Simulation summary

monoclinic HfVSe4 in P2/m by HSE06+D3(BJ) (remark: without LO-TO splitting) -> highest zone-center phonon 277 cm-1
cubic AgSnSb in F-43m, under uniaxial strain of +1.5% in the [001] direction by PBEsol (remark: without LO-TO splitting) -> highest zone-center phonon 113 cm-1
rhombohedral CaAu4Sb2 in R-3m by HSE06 (remark: without LO-TO splitting) -> highest zone-center phonon 156 cm-1
zircon-type scandium vanadate by MACE-MPA-0 (machine-learned potential) (remark: without LO-TO splitting) -> highest zone-center phonon 899 cm-1 [observed: highest zone-centre phonon 914.2 cm⁻¹ (powder, Raman)]
Ta6AgAu3 in Amm2 by PBEsol (remark: without LO-TO splitting) -> highest zone-center phonon 183 cm-1
cubic In4PBi3 in P-43m, at the lattice parameters of In4AsBi3 by r²SCAN (remark: without LO-TO splitting) -> highest zone-center phonon 251 cm-1
tetragonal TaPd6In in P4/mmm by PBEsol (remark: without LO-TO splitting) -> highest zone-center phonon 216 cm-1
tetragonal TiAlC2 in P4/mmm by r²SCAN (remark: without LO-TO splitting) -> highest zone-center phonon 609 cm-1